Calculated properties

formula  space group  system  functional  remark  result  measured
Co6Pd2Ni  C2/m  -  vdW-DF2  -  DOS within ~0.4 eV of E_F 1.139 states/eV per atom; near-E_F spin polarization -59.40 %; maximum spin magnetic moment on a single atom 1.671 Bohr magnetons  -
Mg2Sc2Ag3  R-3m  (10-11) surface, 8.1 Å film  PBEsol  -  work function Φ 3.62 eV  -
PtCo2CuAl4  I4/mmm  -  r²SCAN  -  optical reflectance for 589 nm light 45.30 %; RI at 589 nm 3.040; absorption index k at 589 nm 2.431; RI at 193 nm 1.822; absorption index k at 193 nm 2.133  -
BaHf4S8  R-3m  neutral Hf vacancy defect (Vac_Hf) (site 2 of 2), 26-atom cell  MS-PBEl  -  DOS within ~0.4 eV of E_F 0.360 states/eV per atom  -
Y4PtAu3  Pmm2  Cu at the Au position (Cu_Au) (site 1 of 3), 1 in 12  r²SCAN  -  DOS within ~0.4 eV of E_F 0.648 states/eV per atom  -
Au8Sb  I4/mmm  -  HSE06  -  DOS within ~0.2 eV of E_F 0.261 states/eV per atom  -
AgCu2PSe4  I-42m  Co at the Cu position (Co_Cu), 1 in 8  WC  -  total magnetic moment per cell 2.074 Bohr magnetons; maximum spin magnetic moment on a single atom 1.669 Bohr magnetons  -
Hf2Pt2AlSb  I-42d  -  HLE16  -  electron effective mass m* 0.80 m_0  -
GeSi12C  R3m  In at the Ge position (In_Ge), 1 in 4  r²SCAN  -  DOS within ~0.4 eV of E_F 0.073 states/eV per atom  -
Zn2Ge3O8  C2/m  (100) facet, 4.8 Å film  GW (G0W0 from PBE)  -  theoretical minimum direct energy gap 5.662 eV  -
beta-Li3TaO4  C2/c  Co at the Li position (Co_Li) (site 3 of 3), 1 in 12  WC  doubtful: it includes the strain energy of another functional's geometry  energy of substitution 4.08 eV  -
YMoN3  Pmc21  -  LDA  -  theoretical band gap 1.06 eV  -
Ni2B  I4/mcm  Sb at the Ni position (Sb_Ni), 1 in 16  HSE12  -  DOS within ~0.4 eV of E_F 0.236 states/eV per atom  -
Tl2ZnF4  I4/mmm  (100) facet, 10.3 Å film  r2SCAN+SOC  -  ionization energy 6.34 eV  -
C40 CrSi2  -  S at the Cr position (S_Cr), 1 in 9  HSE06  -  theoretical width of the largest electronic gap close to E_F 0.377 eV; theoretical occupied-unoccupied gap 0.377 eV  undoped CrSi2 (C40 hexagonal, P6222): band gap 0.35 eV (indirect)
FeAsO4  Pmn21  -  PBEsol+U  not the ground state  maximum spin magnetic moment on a single atom 4.170 Bohr magnetons  FeAsO4 (P21/c): ordered moment 4.01 μB (for Fe, 4.2 K, time-of-flight neutron powder diffraction)
Ca4NiO6  R-3c  Pt at the Ni position (Pt_Ni), 1 in 4  PBEsol+U  -  theoretical width of the largest electronic gap close to E_F 1.089 eV; theoretical occupied-unoccupied gap 1.089 eV  -
Ag3CuI4  I-42m  neutral Ag vacancy defect (Vac_Ag) (site 2 of 2), 32-atom cell  HSE06  -  theoretical width of the largest electronic gap close to E_F 2.537 eV; theoretical occupied-unoccupied gap 0.000 eV  -
La2MnRh4Ge3  P-4m2  neutral Mn on the La site (Mn_La), 30-atom cell  r2SCAN+rVV10  not the ground state  DOS within ~0.4 eV of E_F 0.527 states/eV per atom; near-E_F spin polarization -5.99 %; total magnetic moment per cell 16.81 Bohr magnetons; maximum spin magnetic moment on a single atom 4.576 Bohr magnetons  -
Ir6Al2B  Fm-3m  (111) facet, 18.1 Å film  r²SCAN  -  mean nearest-neighbor separation 2.189 angstrom; distance between the top and bottom atomic planes of the slab 15.80 angstrom; minimum nearest-neighbour distance 2.006 angstrom  -
Ba2Au6AgZn  C2/m  (010) facet, 10.3 Å film  r²SCAN  -  theoretical band gap 0.00 eV  -
Ti6Al3C2N  P6322  -  vdW-DF-cx  doubtful: it includes the strain energy of another functional's geometry  E_f -0.97 eV per atom  -
RuCoCu2  P4/mmm  (110) facet, 5.3 Å film  PBEsol  -  DOS within ~0.2 eV of E_F 1.364 states/eV per atom; near-E_F spin polarization -38.27 %; maximum spin magnetic moment on a single atom 1.823 Bohr magnetons  -
NbCoAl  Pnma  (010) facet, 5.8 Å film  HSE06  -  work function Φ 4.65 eV  -